DFT results

At the DFT (PBE) level, ordered Hf₀.₅Ti₀.₅C [No. 166] shows a lattice parameter along the a axis of 3.189 angstrom and a cell parameter along the c axis of 15.54 angstrom.
According to DFT (PBEsol), ordered Sn₀.₅Si₀.₅O₂ [No. 65] has a lattice parameter along the a axis of 6.275 angstrom, a cell length b of 6.437 angstrom and a cell parameter along the c axis of 2.956 angstrom.
According to DFT (PBEsol), HfSnS₄ [No. 74] has a lattice parameter along the a axis of 7.199 angstrom, a cell length b of 7.296 angstrom, a cell parameter along the c axis of 10.40 angstrom, a density of 5.171 g cm⁻³, a mean nearest-neighbor separation of 2.540 angstrom and a minimum interatomic distance of 2.526 angstrom.
According to PBE+D3(BJ), BiSbSeTe2 [C2/m] has a lattice parameter along the a axis of 19.84 angstrom, a cell length b of 4.242 angstrom, a cell parameter along the c axis of 7.362 angstrom, a density of 7.181 g cm⁻³, a mean nearest-neighbor separation of 3.003 angstrom and a lattice angle β of the conventional cell of 97.03 °.
According to PBE+D3(BJ), Sb substituting for Se in trigonal Se [P3221] (1.85% Sb) has a lattice parameter along the a axis of 4.103 angstrom, a cell parameter along the c axis of 5.104 angstrom, a mean dopant–neighbour distance over the 2 closest atoms of 2.646 angstrom and a volume change per atom of 1.415 %.
At the DFT (PBE) level, Ga₂Al₂NP₃ [No. 6] shows a lattice parameter along the a axis of 6.430 angstrom, a cell length b of 3.744 angstrom, a cell parameter along the c axis of 6.452 angstrom and a lattice angle β of the conventional cell of 109.2 °.
According to DFT (r2SCAN), alpha-cesium perrhenate [No. 141] has a lattice parameter along the a axis of 5.910 angstrom, a cell parameter along the c axis of 14.76 angstrom, a density of 4.936 g cm⁻³, a mean nearest-neighbor separation of 1.967 angstrom and a minimum interatomic distance of 1.741 angstrom. As measured, CsReO4 (orthorhombic H0_4, Pnma) has a density of 4.99 g/cm³.
According to DFT (PBEsol), Zr₂CSe [No. 166] has a lattice parameter along the a axis of 3.451 angstrom and a cell parameter along the c axis of 18.75 angstrom.
According to DFT (r2SCAN), demicheleite-(I) (bismuth sulfoiodide) has a lattice parameter along the a axis of 8.777 angstrom, a cell length b of 4.197 angstrom and a cell parameter along the c axis of 10.67 angstrom. Experiment gives BiSI (Pnma) a = 8.46, b = 4.14, c = 10.15 Å (diffraction, on the paper's own axes).
At the DFT (PBEsol) level, TiHf₂C₂N [No. 107] shows a lattice parameter along the a axis of 3.169 angstrom and a cell parameter along the c axis of 13.49 angstrom.
According to r2SCAN+D3(BJ), P_Te (site 8 of 8) in WMo₂SnTe₈ [No. 6] (1 of 16 replaced) has a lattice parameter along the a axis of 6.273 angstrom, a cell length b of 3.541 angstrom, a cell parameter along the c axis of 14.29 angstrom, a mean dopant–neighbour distance over the 3 closest atoms of 2.438 angstrom and a volume change per atom of -1.414 %.
According to DFT (PBE), ordered Ga₀.₇₅Al₀.₂₅P [No. 38] has a lattice parameter along the a axis of 3.895 angstrom, a cell length b of 7.789 angstrom, a cell parameter along the c axis of 11.01 angstrom, a density of 3.580 g cm⁻³, a mean nearest-neighbor separation of 2.383 angstrom and a mean nearest-neighbour (NN) distance of gallium for a coordination number of 4 of 2.386 angstrom.
According to DFT (PBE), HfZr₂N₃ [No. 59] has a lattice parameter along the a axis of 3.232 angstrom, a cell length b of 4.577 angstrom, a cell parameter along the c axis of 9.719 angstrom, a density of 9.307 g cm⁻³, a mean nearest-neighbor separation of 2.270 angstrom and a minimum interatomic distance of 2.248 angstrom.
At the DFT-LDA level, MnSiSb2 [P3m1] shows a lattice parameter along the a axis of 3.952 angstrom, a cell parameter along the c axis of 7.493 angstrom, a density of 5.350 g cm⁻³, a mean nearest-neighbor separation of 2.558 angstrom and a minimum interatomic distance of 2.543 angstrom.
At the DFT (PBEsol) level, O_N in rock-salt scandium nitride (1 of 16 replaced) shows a lattice parameter along the a axis of 4.467 angstrom, a mean dopant–neighbour distance over the 6 closest atoms of 2.268 angstrom and a volume change per atom of -0.301 %.
At the DFT (PBEsol) level, CsCdBr3 [P63/mmc] shows a lattice parameter along the a axis of 7.621 angstrom, a cell parameter along the c axis of 6.697 angstrom, a density of 4.782 g cm⁻³, a mean nearest-neighbor separation of 2.973 angstrom and a mean nearest-neighbour (NN) distance of cadmium for a coordination number of 6 of 2.764 angstrom. When it is measured, a = 7.675, c = 6.722 Å (X-ray diffraction) and the density is 4.77 g/cm³ (hexagonal).